Calculated properties

Crystal & Space group & System & Method & Remark & Theoretical bandgap energy [eV] & expt. \\
\hline
CuNb$_{2}$ & - & (001) surface slab, thickness ≈ 9 Å, Cr substituted for the outermost Nb & HSE06 hybrid DFT & - & 0.00 & - \\
ScGeO & P4/nmm & - & HSE06 hybrid DFT & - & 0.00 & - \\
Sn$_{2}$W$_{2}$Te$_{5}$S$_{3}$ & P1 & - & HSEsol & - & 0.00 & - \\
tin(II) oxide (SnO) & Pmn2$_{1}$ & - & rev-vdW-DF2 & - & 1.44 & SnO (P4/nmm): band gap 0.7 eV \\
Cu$_{3}$AsS$_{4}$ & P-43m & - & r2SCAN meta-GGA & - & 0.00 & Cu3AsS4 (Pmn21): band gap 1.36 eV \\
CoMnCrSi & F-43m & (110)-oriented surface, film thickness 7.9 Å & DFT (PBEsol) & doubtful & 0.00 & - \\
Cs2KRbTe2Se4 & Cm & - & r²SCANh & - & 1.70 & - \\
Ni8Cu & I4/mmm & (110) surface, 15.6 Å film & r2SCAN meta-GGA & - & 0.00 & - \\
Co$_{3}$W & - & (100) surface slab, t$_{film}$ ≈ 8 Å, surface ∥ parent {0001}_hex, Cu replacing the outermost Co & HSE06 hybrid DFT & - & 0.00 & - \\
GaZnRhIr & F-43m & (110)-oriented surface, film thickness 6.3 Å & HSE06 hybrid DFT & - & 0.00 & - \\
strontium yttrate (SrY$_{2}$O$_{4}$) & Fd-3m & - & DD-r²SCANH & - & 6.45 & SrY2O4 (Pnma): band gap 6.1 eV (vacuum-ultraviolet reflectance) \\
FeRh3Al2 & P4/mmm & (101) surface, 5.6 Å film & HSE06 hybrid DFT & - & 0.00 & - \\
NiCo$_{5}$Fe$_{6}$ & - & (10-10) surface slab, film thickness ~10 Å, {211}-oriented with respect to the parent cubic axes, Pt in place of the outermost Fe & HSE06 hybrid DFT & - & 0.00 & - \\
CaSr$_{2}$BaSb$_{2}$O & I4mm & (100)-oriented surface, film thickness 9.9 Å & DFT-LDA & - & 0.86 & - \\
WYN$_{2}$ & Pnma & (001)-oriented surface, film thickness 5.2 Å & rev-vdW-DF2 & - & 0.00 & - \\
Sn$_{5}$ZnMg$_{2}$O$_{8}$ & Pmm2 & - & r2SCAN meta-GGA & - & 1.29 & - \\